Q: What does GGA-PBE give for a (10-10) film of CaMg2 (about 11 Å thick, with Sr for the outermost Ca)?
A: The work function is 2.87 eV.

Task: estimate the SCAN result for Fe2AlB2 [Cmmm].
Answer: calculated band gap 0.00 eV
When Fe2AlB2 (Cmmm) is measured, the band gap is 0 eV (metallic, no gap).

Q: What does PET-MAD-S 1.6 (machine-learned potential) give for InGaNAs [P3m1]?
A: The bulk modulus is 90 GPa.

Q: What does SevenNet-0 (machine-learned potential) give for Sc3BSn [R-3m]?
A: The volume is 20.2 Å³/atom.
As measured, Sc3BSn (Pm-3m) has a volume of 19.10 Å³/atom (diffraction).

Task: estimate the GGA-PBE result for NaRbHI(1 1 0) surface [P4mm] (9.2 Å thick).
Answer: distance between the film's outermost nuclei 6.654 Å and shortest distance between two atoms 2.128 Å

Q: What does r²SCAN give for the (001) surface of BaSnGe2 [Cmcm] (7.8 Å film) (remark: doubtful)?
A: The density of states at the Fermi level is 0.112 states/eV per atom.

Task: estimate the GGA-PBE result for Al4Ba(1 0 0) surface [I4/mmm] (9.1 Å thick) (remark: doubtful: it includes the strain energy of another functional's geometry).
Answer: surface energy 0.77 J/m2

Task: estimate the GGA-PBEsol result for Zn substituting for Au (site 2 of 3) in Au5CuSn6 [R-3] (10% Zn).
Answer: density of states within about 0.4 eV of the Fermi level 0.354 states/eV per atom

Task: estimate the PBE+D3(BJ) result for a sheet of 6H-PbI2 [P3m1] (2 layers).
Answer: ionization energy 6.26 eV

Task: estimate the MACE-MPA-0 (machine-learned potential) result for a neutral Si vacancy defect (v_Si) (site 7 of 11) in Ge3Si11 [R3m] (42-atom supercell, Ge-rich conditions).
Answer: defect formation energy 2.03 eV

Task: estimate the DFT-LDA result for In3N2As [Imm2].
Answer: density of states within about 0.2 eV of the Fermi level 0.094 states/eV per atom

Q: What does GLLB-SC give for the (11-20) surface of MgCd2SeTe2 [P3m1] (4.5 Å film)?
A: The calculated smallest direct gap is 3.948 eV.

Task: estimate the r²SCAN result for the (110) surface of ThSiO4 [I41/amd] (7.6 Å film).
Answer: ionization energy 7.24 eV

Q: What does GGA-PBE give for AlGaNP [P3m1] (remark: doubtful: it includes the strain energy of another functional's geometry)?
A: The energy of formation is -0.39 eV/atom.

Task: estimate the DFT-LDA result for a B-on-Si substitution (B_Si) in silicon(IV) oxide [I-4] (substituted fraction x = 1/12).
Answer: net spin moment of the cell 1 μB and largest spin moment on one atom 0.244 μB

Task: estimate the rSCAN result for a neutral Al vacancy defect (v_Al) in AlInScN3 [P3m1] (supercell of 24 atoms) (remark: doubtful: the moment doesn't fit the electron count, so bands are partly filled on this k-mesh).
Answer: net spin moment of the cell 2.622 μB and largest spin moment on one atom 0.420 μB

Task: estimate the DFT-LDA result for Cd2SnTe3(1 0 0) surface [I4/mmm] (6.6 Å thick).
Answer: work function 4.83 eV

Task: estimate the PET-MAD-S 1.6 (machine-learned potential) result for CrWO6 [Pmma] (remark: doubtful: it relaxed to a cell whose proportions differ from the given one's by over 8%).
Answer: volume 14.5 Å³/atom

Task: estimate the SevenNet-l3i5 (machine-learned potential) result for BiNbLi2O6 [R-3].
Answer: elastic constant C44 72.90 GPa, Poisson's ratio (Hill average) 0.273, longitudinal speed of sound in a polycrystal 5.958 km/s, transverse speed of sound in a polycrystal 3.329 km/s and elastic Debye temperature 485.5 K

Q: What does rigid-ion Morse (force field) give for Sn3SiO8 [Immm]?
A: The bulk modulus is 226 GPa.

Task: estimate the GGA-PBEsol result for a Fe-on-Mn substitution (Fe_Mn) in MnMg3O4 [Pm-3m] (substituted fraction x = 1/4).
Answer: net spin moment of the cell 1 μB and largest spin moment on one atom 4.245 μB

Q: What does GGA-PBEsol give for molybdenum mononitride [P63/mmc]?
A: The density of states within about 0.4 eV of the Fermi level is 0.405 states/eV per atom.

Q: What does DFT-LDA give for GaTlGe2Te2 [R3m]?
A: The volume is 28.6 Å³/atom.

Task: estimate the DFT-LDA result for WMoSSe3 [P3m1].
Answer: calculated widest gap near the Fermi level 0.688 eV and calculated gap between filled and empty levels 0.688 eV

Q: What does DFT-LDA give for D0a Ni3Ta (remark: doubtful: it includes the strain energy of another functional's geometry)?
A: The energy of formation is -0.36 eV/atom.

Task: estimate the GGA-PBE result for CuCdMg4O6 [P2/m].
Answer: largest spin moment on one atom 0.600 μB

Task: estimate the GGA-PBEsol result for a neutral Zn self-interstitial (Zn_i) in ZnMgO2 [Cm] (36-atom simulation cell, with respect to the elemental phases).
Answer: defect formation energy 4.16 eV

Task: estimate the GGA-PBE result for a sheet of ZrHfSeS3.
Answer: electron affinity 5.26 eV

Q: What does MACE-MPA-0 (machine-learned potential) give for NiCu6Ti [Pmm2]?
A: The volume is 12.4 Å³/atom.

Task: estimate the GGA-PBE result for a neutral Br vacancy defect (v_Br) in rocksalt rubidium bromide (supercell of 32 atoms) (remark: doubtful: the moment doesn't fit the electron count, so bands are partly filled on this k-mesh).
Answer: calculated widest gap near the Fermi level 3.852 eV and calculated gap between filled and empty levels 0.000 eV
As measured, undoped RbBr (rocksalt, Fm-3m) has a band gap of 7.4 eV.

Q: What does r²SCAN give for a neutral Ti vacancy defect (v_Ti) in WTi [P21/m] (32-atom supercell, Ti-rich conditions)?
A: The defect formation energy is 3.09 eV.

Task: estimate the HSE result for TiGe2O6(0 0 1) surface [C2] (17.6 Å thick).
Answer: ionization energy 9.36 eV